1. δ-Al3Pd2, at 4.5 GPa: r²SCAN+SOC density of electronic states g(E) within roughly 0.2 eV on either side of the Fermi level 0.210 states/eV per atom
2. Al2Cu2SSeTe2 in No. 1: DFT (PBEsol) B_0 68 GPa
3. O6PbSnSr2 in No. 14: MACE-MPA-0 (machine-learned potential) ΔH_f -2.13 eV atom⁻¹
4. LiCuHfBr6 in R3, +0.75% shear strain between [1-100] and [0001]: DD-PBE0 calculated lowest direct band-gap energy E_dir 4.200 eV
5. Fe2NiGa in F-43m: r2SCAN meta-GGA volume per atom 11.7 A^3/atom [experiment: Fe2NiGa (Fm-3m): volume = 12.07 Å³/atom (diffraction)]
6. MoTa4 in No. 166: HISS second-order elastic constant C33 388.5 GPa, second-order elastic constant C44 89.23 GPa, ν_VRH 0.331, longitudinal acoustic velocity (polycrystalline average) 4.647 km s⁻¹, polycrystalline transverse sound velocity 2.338 km s⁻¹, θ_D^el 300.7 K
7. AlB2InP4 in No. 25: DFT-LDA ΔH_f -0.11 eV atom⁻¹
8. AlAs3Ga2 in No. 156, +2.4% biaxial strain in the (0001) plane: DFT (PBEsol) calculated E_gap 0.33 eV
9. MgOY3 in No. 221: HSE06 hybrid DFT polycrystalline transverse sound velocity 3.433 km s⁻¹, θ_D^el 399.8 K
10. CdMgS4Zn2 in No. 160: MACE-MPA-0 (machine-learned potential) ΔH_f -0.90 eV atom⁻¹
11. Ga2HfMg in No. 123: MS2 density of electronic states g(E) within roughly 0.2 eV on either side of the Fermi level 0.340 states/eV per atom, average electron speed at the Fermi level 7.262 10⁵ m/s
12. La2O2Sb in No. 139: HSE06 hybrid DFT calculated E_gap 0.00 eV [experiment: La2O2Sb (anti-ThCr2Si2 type tetragonal, I4/mmm): band gap = 0.17 eV (film, optical absorption)]
13. H2Rb2SSe in No. 6: rSCAN calculated E_gap 3.31 eV
14. CaSc2Te3 in P-3m1: DFT (PBEsol) lowest zone-center optical phonon frequency (negative if imaginary) 84.54 1/cm, phonon-induced electrical resistivity parallel to the basal plane at 300 K 48.10 μΩ-cm, phonon contribution to the c-axis resistivity at 300 K 210.8 μΩ-cm, electron-phonon coupling parameter 0.357, electron mean free path (EMFP) at 300 K 4.125 nm
15. CdHgMg2Te4 in No. 82: BEEF-vdW second-order elastic constant C13 27.02 GPa, second-order elastic constant C33 42.34 GPa, second-order elastic constant C44 17.19 GPa, ν_VRH 0.330, longitudinal acoustic velocity (polycrystalline average) 3.108 km s⁻¹, polycrystalline transverse sound velocity 1.566 km s⁻¹
16. F3RbTa in No. 221, -2.25% biaxial strain in the (001) plane, other dimensions held: r2SCAN meta-GGA lowest zone-center optical phonon frequency (negative if imaginary) 82.27 1/cm